RbAu3Se2 (space group P-3m1), (0001) in-plane biaxial strain of +1.2%
functional: GGA-PBEsol
perpendicular strain ε⊥ along the (0001) normal: -1.957 %

Zr2Nb4C3 (space group P-3m1)
functional: GGA-PBEsol
mean density of states in a window of roughly ±0.2 eV centred on EF: 0.626 states/eV per atom

ordered Sn0.5Ge0.5O2 (space group Cmmm), uniaxially strained by -3% along [001]
functional: LDA
calculated band gap Eg: 1.14 eV

TaSi3C2Ge2 (space group Cm)
functional: MACE-MPA-0 (machine-learned potential)
K0: 110 GPa

ordered Hf0.5Ti0.5Si2 (space group F222), at 5 GPa
functional: r²SCAN
mean density of states in a window of roughly ±0.2 eV centred on EF: 0.318 states/eV per atom

GeTiO3 (space group Pm-3m)
functional: GGA-PBE
average volume per atom: 11.7 A^3/atom

AlFeP2S6, sheet, +2.4% uniaxial strain along a shortest lattice vector
functional: RPBE+U
largest local magnetic moment (spin contribution): 2.985 Bohr magnetons

InAlAsBi (space group R3m)
functional: GGA-PBE
remark: without LO-TO splitting
highest-frequency Γ mode without LO–TO splitting: 327 cm^-1

GaAlO3 (space group Cm), +1% biaxial strain in the (100) plane
functional: GGA-PBEsol
a: 11.95 Å
b: 3.013 Å
length of lattice vector c: 5.780 Å
ρ: 4.767 g/cm3
mean nearest-neighbour (NN) spacing: 1.832 Å
shortest Ga–X distance (X in the first shell): 1.827 Å

Ga2TeSe (space group P-6m2), -3% biaxial strain in the (0001) plane
functional: LDA
calculated min. direct gap: 0.441 eV
observed: GaTe0.5Se0.5 (alloy, monoclinic, C2/m): band gap = 1.8 eV (nanostructure, photoluminescence)

Li2ZnTiH8 (space group P-1), uniaxially strained by -3% along [001]
functional: GGA-PBE
remark: doubtful
effective mass of electrons: 1.59 m_e

SnBi2Te4, nanosheet
functional: GGA-PBEsol
conduction band minimum below the vacuum level: 4.38 eV

double perovskite Ba2YBiO6
functional: PET-OMAD-S (machine-learned potential)
longitudinal wave velocity of the polycrystalline aggregate: 5.505 km s⁻¹
speed of sound (shear waves, polycrystal): 3.129 km s⁻¹
Debye temperature derived from elastic moduli: 413.2 K

tetragonal barium titanium oxide
functional: PBE0
calculated min. direct gap: 4.408 eV
observed: smallest direct gap = 3.13 eV (tetragonal, single crystal, 298 K, from k^2 extrapolation, optical absorption edge)

ordered In0.5Al0.5N (space group P3m1)
functional: GW (G0W0@PBE)
calculated band gap Eg: 1.37 eV
observed: In0.5Al0.5N (alloy, wurtzite, P63mc): optical gap = 2.56 eV (film, sputtered on sapphire, degenerate n-type 10^20-10^21 cm-3, Burstein-Moss shifted)

Ba2Y2Fe4O11 (space group Cmmm)
functional: r²SCAN
largest local magnetic moment (spin contribution): 4.000 Bohr magnetons